Computed values

Task: estimate the RPBE result for LiBaAs (P-6m2, No. 187) (under biaxial strain of -2.4% in the (0001) plane).
Answer: strain energy 9.163 meV atom⁻¹ and average of the two in-plane principal stresses (tension taken as positive) -2.219 GPa

Task: estimate the PBE result for a sheet of Mg2Cd2I5Cl3 (+1% biaxial strain in its plane).
Answer: ionization potential (IP) 6.15 eV

Q: What does PBE give for Mn₂PI (Cm, No. 8)?
A: The heat of formation is -0.23 eV/atom.

Task: estimate the PBE result for ordered Ta₀.₃₇₅Nb₀.₆₂₅N (Imm2, No. 44) (ε = +2.4% along [001], all other strain components zero).
Answer: D(E) averaged from about 0.4 eV below to about 0.4 eV above E_F 0.205 states/eV per atom, strain energy 10.73 meV atom⁻¹ and axial stress under uniaxial loading (tensile positive) 13.30 GPa

Q: What does PBE+D3(BJ) give for 1T-NiTe2 (P-3m1) (-2% uniaxial strain along [0001])?
A: The D(E) averaged from about 0.2 eV below to about 0.2 eV above E_F is 0.516 states/eV per atom, the average Fermi velocity is 6.080 10⁵ m/s, the strain energy is 2.190 meV atom⁻¹ and the axial stress under uniaxial loading (tensile positive) is -1.407 GPa.

Q: What does HSEsol give for SrTiO₃ (Amm2, No. 38) (+2% equibiaxial strain in (010), other strain components zero)?
A: The theoretical band gap is 3.54 eV.
As measured, unstrained SrTiO3 (Pm-3m) has a band gap of 3.2 eV (powder, photoelectrochemical photocurrent spectrum).

Q: What does SCAN give for ordered Ga₀.₄Al₀.₆P (I-4m2, No. 119) (1.5 GPa)?
A: The average volume per atom is 20.0 Å^3/atom.

Task: estimate the PBE result for ordered Hf₀.₆Zr₀.₄N (Immm, No. 71) (under biaxial strain of +1% in the (100) plane).
Answer: D(E) averaged from about 0.2 eV below to about 0.2 eV above E_F 0.312 states/eV per atom, strain energy 3.441 meV atom⁻¹ and average of the two in-plane principal stresses (tension taken as positive) 4.855 GPa